According to PBE, MgAl2S4 [Fd-3m] (+0.5% biaxial strain in the (001) plane) has a mean atomic volume of 19.4 A^3/atom. Experiment gives unstrained MgAl2S4 (Pnma) a volume of 19.10 Å³/atom (diffraction).